Computed values

At the DFT-PBEsol level, orthorhombic PtHfSi in #62 (under uniaxial strain of -3% in the [001] direction) shows a lattice constant a of 6.593 Å, a lattice constant b of 3.912 Å, a lattice constant c of 7.286 Å, a density of 14.20 g/cm³, a mean distance to the nearest neighbour of 2.513 Å and a shortest distance from Si to its first shell of neighbours of 2.423 Å. Experiment gives PtHfSi (Pnma) a = 6.549, b = 3.883, c = 7.506 Å (powder XRD, on the paper's own axes). At the DFT-PBE level, orthorhombic VWO4 in #65 shows a lattice constant a of 6.634 Å, a lattice constant b of 6.846 Å, a lattice constant c of 2.856 Å, a density of 7.651 g/cm³ and a mean distance to the nearest neighbour of 1.964 Å. According to DFT-PBE, B2 RuTi in #221 (ε_biax = -0.8% in the (001) plane) has a density of 8.565 g/cm³, a mean distance to the nearest neighbour of 2.657 Å, a shortest distance from Ti to its first shell of neighbours of 2.657 Å, a longest distance from Ti to its first shell of neighbours of 2.657 Å and a strain normal to the (001) plane of 0.465 %. At the LDA+U level, beta-MnO2 in P42/mnm (-1% biaxial strain in the (001) plane) shows a largest spin moment on one atom of 2.473 μB. In experiments on unstrained MnO2 (rutile, P42/mnm), the ordered moment is 2.34 μB (for Mn, neutron scattering). According to DFT-PBE, rhombohedral PbB2GeO6 in #148 has a volume of 11.4 Å³ per atom. At the DFT-PBEsol level, tetragonal MgKP in #129 (ε_biax = -3% in the (110) plane) (remark: without LO-TO splitting) shows a top optical phonon of 351 cm⁻¹. At the DFT-PBE level, AuGaSe2 in C2/m shows a density of 8.469 g/cm³, a mean distance to the nearest neighbour of 2.670 Å, a lattice constant a of 6.736 Å, a lattice constant b of 3.875 Å, a lattice constant c of 6.855 Å and a β of the conventional cell of 111.5 °. At the DFT-PBE level, rock-salt TiN in #225 shows a density of states within about 0.2 eV of the Fermi level of 0.405 states/eV per atom and a mean Fermi velocity of 7.291 10⁵ m/s. According to PET-OMat-S (machine-learned potential), tetragonal HgZn2Te3 in #119 has an energy of formation of -0.36 eV per atom. At the DFT-PBEsol level, orthorhombic Ta2HfC3 in #65 shows an energy of formation of -0.81 eV per atom. According to PBEsol+D3(BJ), CuTe2I in P21/c (remark: doubtful) has a hole mass (harmonic mean over directions) of 0.777 m_e. At the SevenNet-l3i5 (machine-learned potential) level, rhombohedral ZnMn2CdTe4 in #160 (under uniaxial strain of +1.6% in the [11-20] direction) shows a volume of 32.6 Å³ per atom.